Pt3Zn2Al intermetallic [Cmmm] by LDA (remark: doubtful: it includes the strain energy of another functional's geometry) → ΔHf -0.70 eV/atom
BaVN3 (barium vanadium nitride) [Cmcm], at 16 GPa by r2SCAN (remark: without LO-TO splitting) → highest Γ-point phonon frequency 1258 cm^-1
Ta2O5 [Cmmm], at 3 GPa by DD-r²SCANH → calculated lowest direct band-gap energy E_dir 5.025 eV [measured: Ta2O5 (Amm2) at ambient pressure: band gap = 4.0 eV (powder, diffuse reflectance)]
CaPdAl6 [P4/mmm], -2.4% biaxial strain in the (001) plane, other dimensions held by HSE06 → calculated Eg 0.00 eV